Simulation summary

We ran r²SCAN on Ga3AlAsSb3 (P3m1) and found that its D(E) averaged from about 0.2 eV below to about 0.2 eV above EF is 0.026 states/eV per atom.
When LiNbO3-type LiTaO3 (+1.5% uniaxial deformation along [11-20], cell otherwise fixed) is calculated with GGA-PBE (remark: doubtful), the directionally averaged hole effective mass (harmonic mean) is 2.078 m0.
We ran LDA on NbZrCN (P4/mmm) (at p = 4 GPa) and found that its DOS at EF is 0.348 states/eV per atom and its Fermi velocity averaged over the Fermi surface is 7.942 10⁵ m/s.
We ran revTPSS on 3C-SiC (F-43m) and found that its atomic volume is 10.3 Å3/atom. In the lab, it shows a volume of 10.35 Å³/atom (diffraction).